Simulation summary

Cs4MgF6 in R-3c | r2SCAN+rVV10 | magnetic moment: 0.00 μB/atom
LaAg5F8 in I-4m2 | r2SCANh | magnetic moment: 0.00 μB/atom
ZnCoFe4O8 in F-43m | r2SCAN+U | magnetic moment: 1.21 μB/atom [expt.: Co0.5Zn0.5Fe2O4 (alloy, Fd-3m): saturation moment per atom = 0.8286 μB (nanostructure, 4 K, VSM to 10 T)]
NaAuSn in Pnma | DFT (r2SCAN) | magnetic moment: 0.00 μB/atom